We ran HISS on Sc<sub>4</sub>TiCd<sub>5</sub> (P4/mmm) (under biaxial strain of +0.5% in the (110) plane) and found that its density of states within about 0.2 eV of the Fermi level is 0.469 states/eV per atom, its spin polarisation near the Fermi level is -6.04 % and its largest spin moment on one atom is 1.251 μB. When Ge<sub>4</sub>SSe<sub>2</sub>Te (Pm) is calculated with HSE06, the computed smallest direct gap is 1.173 eV. We ran HSEsol on Lu<sub>4</sub>AuCu<sub>2</sub>Ga (R-3m) and found that its computed band gap is 0.0 eV. We ran r²SCAN on Fe<sub>5</sub>Co<sub>2</sub>Sn (I4/mmm) and found that its density is 8.417 g/cm³, its mean distance to the nearest neighbour is 2.505 Å, its lattice constant a is 4.024 Å, its lattice constant c is 12.57 Å and its mean distance from the Fe site to its 12 nearest neighbours is 2.664 Å. We ran r²SCAN on Ba2CuO3 (Immm) (+2.4% biaxial strain in the (001) plane) and found that its density of states within about 0.2 eV of the Fermi level is 0.117 states/eV per atom, its energy relative to the unstrained cell is 8.173 meV/atom and its mean in-plane stress, positive in tension is 3.276 GPa. We ran PBEsol+D3(BJ) on HgBi<sub>2</sub>O<sub>4</sub> (C2/m) (remark: doubtful) and found that its mean electron mass is 0.65 electron masses. We ran WC on CsRbCa2As2 (P4mm) and found that its computed smallest direct gap is 1.451 eV. When NaClF<sub>6</sub> (R-3) is calculated with HSE06, the computed smallest direct gap is 4.214 eV and the median energy of the optical transitions is 8.496 eV. We ran PBEsol on Ca<sub>2</sub>Ni<sub>3</sub>As (R-3m) and found that its volume is 15 Å³ per atom. When Sr3Cr2O8 (R-3m) (-0.75% uniaxial strain along [0001]) is calculated with r²SCAN, the lattice constant a is 5.584 Å, the lattice constant c is 20.11 Å, the density is 4.541 g/cm³, the mean distance to the nearest neighbour is 1.881 Å, the shortest distance from O to its first shell of neighbours is 1.691 Å and the longest distance from O to its first shell of neighbours is 1.712 Å. As measured, unstrained Sr3Cr2O8 (R-3m) has a = 5.562, c = 20.221 Å (diffraction). When AsN<sub>2</sub>F<sub>5</sub> (Immm) is calculated with LDA, the mean electron mass is 1.76 electron masses. We ran MACE-MPA-0 (machine-learned potential) on NaScAg2Cl6 (R3) (at 6 GPa) and found that its volume is 22 Å³ per atom. When Ti<sub>4</sub>CuNi (P4/mmm) (under 4 GPa pressure) is calculated with HSE06, the volume is 14 Å³ per atom. When In<sub>6</sub>Te<sub>2</sub>Se<sub>3</sub>S (P3m1) is calculated with rev-vdW-DF2, the volume is 31 Å³ per atom. We ran PBEsol on Ba<sub>6</sub>MoWO<sub>12</sub> (R-3) and found that its volume is 18 Å³ per atom. We ran optPBE-vdW on MnAg<sub>2</sub> (C2/m) and found that its density of states within about 0.2 eV of the Fermi level is 0.624 states/eV per atom and its largest spin moment on one atom is 3.856 μB. We ran r²SCAN on Al<sub>3</sub>Se<sub>2</sub> (R-3m) and found that its density of states within about 0.2 eV of the Fermi level is 0.288 states/eV per atom, its shear modulus (Hill average) is 30.18 GPa, its Young's modulus (Hill average) is 77.54 GPa, its elastic constant C11 is 88.44 GPa, its elastic constant C12 is 27.13 GPa and its elastic constant C13 is 49.16 GPa. When C<sub>8</sub>H<sub>8</sub>N<sub>2</sub>O<sub>2</sub> (C2/c) (under 3 GPa pressure) is calculated with rVV10, the volume is 8 Å³ per atom. When C8H8N2O2 (C2/c) at ambient pressure is measured, the volume is 9.38 Å³/atom (133 K, diffraction). When KCo2S2 (I4/mmm) is calculated with r²SCAN, the volume is 18 Å³ per atom. We ran PBEsol+SOC on Fe<sub>2</sub>Pd<sub>3</sub>Pt<sub>2</sub>Ni (Amm2) and found that its density of states within about 0.2 eV of the Fermi level is 1.009 states/eV per atom, its largest spin moment on one atom is 2.910 μB and its largest orbital moment on one atom, in size is 0.067 μB. We ran HSE06 on SiO2 (P6322) (-2.4% uniaxial strain along [11-20]) and found that its onset of strong absorption (10 per μm) is 9.677 eV, its reflectance at 589 nm is 2.921 %, its refractive index at 589 nm is 1.412, its extinction coefficient at 589 nm is 0.000, its refractive index at 193 nm is 1.487 and its extinction coefficient at 193 nm is 0.000. Experimentally, unstrained SiO2 (amorphous) has a refractive index of 1.458 (fibre core). When Ru<sub>3</sub>NiGa<sub>4</sub> (R-3m) (fixed Ru<sub>3</sub>PtGa<sub>4</sub> cell) is calculated with r²SCAN, the density of states within about 0.2 eV of the Fermi level is 0.303 states/eV per atom. When InAl<sub>5</sub>As<sub>4</sub>P<sub>2</sub> (P3m1) is calculated with PET-OMAD-S (machine-learned potential), the elastic constant C44 is 29.10 GPa, the Poisson's ratio (Hill average) is 0.287, the Vickers hardness (empirical estimate) is 5.273 GPa, the longitudinal speed of sound in a polycrystal is 5.625 km/s, the transverse speed of sound in a polycrystal is 3.073 km/s and the elastic Debye temperature is 359.4 K. When CaLaZn (I4mm) (+1.6% uniaxial strain along [100]) is calculated with r²SCAN, the density of states within about 0.2 eV of the Fermi level is 0.885 states/eV per atom, the mean Fermi velocity is 2.751 10⁵ m/s, the energy relative to the unstrained cell is 1.272 meV/atom and the uniaxial stress, positive in tension is 0.737 GPa.